With PET-OMAD-S+D3(BJ) (machine-learned potential), we obtain for BiI₃ (No. 147) (+3.6% biaxial strain in the (0001) plane) an average volume per atom of 42.8 A^3/atom. As measured, unstrained BiI3 (P-3) has a volume of 41.94 Å³/atom (diffraction).
With PBE, we obtain for Ti₈CN₇ (No. 65) (+2% biaxial strain in the (001) plane) an average volume per atom of 10.0 A^3/atom.